Computed values

Calculations on orthorhombic Ca4AuZn3 intermetallic (Pmm2) with DFT-r2SCAN yield an enthalpy of formation of -0.41 eV/atom.

Calculations on orthorhombic platinum telluride (Pt3Te2) (Cmcm) with DFT-r2SCAN yield a cell volume per atom of 20.0 A^3/atom.

With DFT-r2SCAN, we obtain for orthorhombic cobalt aluminum boride (Co3Al2B2) (Cmmm) a cell volume per atom of 9.6 A^3/atom.

Calculations on tetragonal calcium copper oxide (CaCu2O4) (I4_1/a) with DFT-HSE06 yield a calculated direct band gap of 2.30 eV.

Calculations on orthorhombic titanium germanide (Ti6Ge5) (Ibam) with DFT-r2SCAN yield a cell volume per atom of 15.9 A^3/atom. In the lab, it shows a volume of 16.00 Å³/atom (diffraction).

With DFT-r2SCAN, we obtain for tetragonal copper gallium aluminum selenide (Cu2GaAlSe4) (I-4) an enthalpy of formation of -0.67 eV/atom.

With r2SCAN+rVV10, we obtain for orthorhombic Rb2CrO4 (dirubidium chromate) (Pnma) a cell volume per atom of 17.9 A^3/atom. Experimentally, it has a volume of 18.45 Å³/atom (293 K, diffraction).

With r2SCAN+rVV10, we obtain for BeP2 (C2/c) a bulk modulus of 97 GPa.

With DFT-HSE06, we obtain for tetragonal copper magnesium gallium sulfide (CuMg2GaS4) (I-42m) a calculated direct band gap of 2.96 eV and a calculated band gap with SOC of 2.96 eV.

With DFT-r2SCAN, we obtain for the (102) surface of SrPd2Si2 (I4/mmm) a surface energy of 1.01 J/m2.

Calculations on the (0001) surface of CaCu2Zn3 (P6/mmm) with DFT-r2SCAN (remark: on the CaCu2 side of (0001), with the saddle 0.14 eV below the gas) yield a H2O dissociation barrier starting from the gas-phase molecule at the r2SCAN level of 0.00 eV.

Calculations on orthorhombic Y3Co intermetallic (Pnma) with DFT-r2SCAN yield a magnetization M of 0.00 μB/atom.